| Compound | Space group | System | observed | Theory | Remark | Result |
|---|---|---|---|---|---|---|
| Ni₂Co₃Y | P6/mmm | - | - | DFT-r2SCAN | - | total magnetic moment per atom 0.97 μB per atom |
| aluminium orthoborate | P2₁/c | - | - | DFT-r2SCAN | - | computed smallest direct band-gap energy E_g,dir 7.17 eV |
| CoMn₂Sb | Cmcm | - | - | DFT-r2SCAN | - | mean atomic volume 15.8 Å3/atom |
| Cs2MgSn | Cmcm | - | - | DFT-r2SCAN | - | enthalpy of formation -0.25 eV per atom |
| Au₂RbCs | P6₃/mmc | - | - | DFT-PBE | - | volumetric mass density 5.38 g/cc; energy relative to competing phases 36 meV per atom; cohesive energy 2.17 eV per atom |
| Tl2Hg3Se4 | C2/c | - | optical gap = 1.57 eV (at an unstated temperature) | HSE06+D3 | - | computed energy gap 1.62 eV |
| CoSeBr | Pmmn | - | - | r²SCAN+rVV10 | the magnetic order is undecided | total magnetic moment per atom 0.01 μB per atom |
| TiFeCo2P2 | I-42d | - | - | DFT-r2SCAN | - | enthalpy of formation -0.60 eV per atom |
| GaCo₄Y | Cmmm | - | GaCo4Y (alloy, P6/mmm): saturation moment per atom = 0.7167 μB (4 K, magnetisation to 9 T); GaCo4Y (alloy, P6/mmm): ordered moment = 1.6 μB (for Co, 2 K, powder neutron diffraction) | DFT-PBE | - | largest atomic magnetic moment 1.43 μB; magnetization 0.00 T; magnitude of the spin polarization at the Fermi level 0.0 %; energy gain of the FM state over the most stable alternative spin configuration -6 meV per magnetic atom |
| colquiriite-type CrCaLiF₆ | - | - | - | r²SCAN+U | the magnetic order is undecided | largest atomic magnetic moment 2.41 μB; magnetization 0.32 T; energy gain of the FM state over the most stable alternative spin configuration 0.0 meV per magnetic atom |
| Ni₂YGe₂ (001) surface | I4/mmm | spin-restricted | - | DFT-r2SCAN | - | surface energy per unit area 1.51 J/m2 |
| Co₃Mg₂O₆ | C2/m | - | - | DFT-r2SCAN | - | volumetric mass density 5.22 g/cc; energy relative to competing phases 171 meV per atom; cohesive energy 4.93 eV per atom |